First-principles data

crystal, space group, system, functional, remark, result, observed
TaCuAl2, I4/mmm, +1.12% shear strain between [100] and [001], PBE, -, calculated band gap 0.0 eV, -
Co2PdPtCu4, "P4mm, tetragonal", at a pressure of 10 GPa, LAK, -, magnetic moment 0.5 μB per atom, -
Fe2Pt3Ni3, "P4mm, tetragonal", (001) in-plane biaxial strain of +2%, PBEsol, -, lattice constant a 3.820 Å; lattice constant c 6.982 Å; density 14.22 g/cm³; mean distance to the nearest neighbour 2.515 Å; shortest distance from Ni to its first shell of neighbours 2.450 Å; longest distance from Ni to its first shell of neighbours 2.701 Å, -
Co3Pt2Ni3, P-4m2, -0.8% biaxial strain in the (001) plane, LDA, -, lattice constant a 3.541 Å; lattice constant c 7.190 Å; density 13.68 g/cm³; mean distance to the nearest neighbour 2.504 Å; shortest distance from Co to its first shell of neighbours 2.504 Å; longest distance from Co to its first shell of neighbours 2.531 Å, -
Li2HfMoO6, "R3, rhombohedral", uniaxial [0001] strain of -1%, PET-OMat-S (machine-learned potential), -, volume 11 Å³ per atom, -
Sn2Si3C4Ge, R3m, "+1% biaxial strain in the (0001) plane, other dimensions held", LDA, -, "density of states within about 0.2 eV of the Fermi level 0.092 states/eV per atom; energy relative to the unstrained cell 3.116 meV/atom; mean in-plane stress, positive in tension 3.511 GPa", -
TiO2, P42/nmc, -, HSE06, -, calculated band gap 4.0 eV, TiO2 (phase not stated): band gap 3.0 eV (298 K)
MgZn5O6, "Cm, monoclinic", (001) in-plane biaxial strain of -0.75%, PBE, -, electron effective mass 0.18 electron masses, -
InGaN2, "P3m1, trigonal", at a pressure of 6 GPa, GFN1-xTB (tight binding), -, volume 14 Å³ per atom, -
MgSiN2 (magnesium silicon nitride), "R3m, rhombohedral", (0001) in-plane biaxial strain of +3%, PBE, -, lattice constant a 3.191 Å; lattice constant c 15.82 Å; density 2.870 g/cm³; mean distance to the nearest neighbour 1.816 Å; shortest distance from Si to its first shell of neighbours 1.653 Å; longest distance from Si to its first shell of neighbours 1.653 Å, "unstrained MgSiN2 (Pna21): density 3.12 g/cm³ (X-ray density, X-ray powder diffraction)"
Zr2TiPtSi4, "Pm, monoclinic", (001) in-plane biaxial strain of -3%, PBEsol, -, calculated band gap 0.0 eV, -
high quartz (silica), -, "ε_biax = +1.5% in the (0001) plane, all other strains zero", non-SCC DFTB (tight binding), -, lowest optical phonon at the zone centre (negative if imaginary) 67.56 cm⁻¹, -
In2TeS, "Ima2, orthorhombic", sheared by +2.25% between the [100] and [010] axes, PBE, -, energy relative to the unstrained cell 0.462 meV/atom; shear stress 0.215 GPa, -
HfPtSe4, "P2/m, monoclinic", -, HSE06, -, calculated band gap 0.5 eV, -
hexagonal lanthanum oxysulfide, "P-3m1, trigonal", (11-20) in-plane biaxial strain of +1.2%, PBEsol, -, lattice constant a 4.041 Å; lattice constant c 6.954 Å; density 5.837 g/cm³; mean distance to the nearest neighbour 2.525 Å; shortest distance from S to its first shell of neighbours 3.021 Å; longest distance from S to its first shell of neighbours 3.052 Å, "unstrained La2O2S (P-3m1): density 5.87 g/cm³ (293 K); unstrained La2O2S (P-3m1): a = 4.049, c = 6.939 Å (single crystal)"
Zn2SeTe, P3m1, "+3% uniaxial strain along [0001], other dimensions held", PBE, without LO-TO splitting, highest zone-center phonon 181 cm⁻¹, -
LiFeS2, "C2/m, monoclinic", (001) in-plane biaxial strain of +3%, PW91, -, magnetic moment 0.0 μB per atom, -
MgZn3O4, "Cm, monoclinic", (100) in-plane biaxial strain of +1.2%, rigid-ion Morse (force field), without LO-TO splitting, highest zone-center phonon 642 cm⁻¹, -
low clinoenstatite magnesium metasilicate, -, (010) in-plane biaxial strain of -0.8%, r2SCAN, -, "energy relative to the unstrained cell 1.085 meV/atom; mean in-plane stress, positive in tension -2.116 GPa", -
Pb8S2Se3Te3, "Pmm2, orthorhombic", -, r²SCAN+rVV10, doubtful: it includes the strain energy of another functional's geometry, formation energy -0.6 eV per atom, -
W7Ru, "P-4m2, tetragonal", -, PBE, -, formation energy 0.1 eV per atom, -
ZrPtS2Se2, -, "2D form, +1.5% uniaxial strain along the shortest lattice vector", WC, doubtful, electron affinity 5.3 eV, -
BaCo2AsPO8, "R3, rhombohedral", -, PBE, -, magnetic moment 0.5 μB per atom, -
MgZnO2, "P3m1, trigonal", (0001) in-plane biaxial strain of -3.6%, PET-OMat-S (machine-learned potential), -, "energy relative to the unstrained cell 25.39 meV/atom; mean in-plane stress, positive in tension -9.399 GPa", -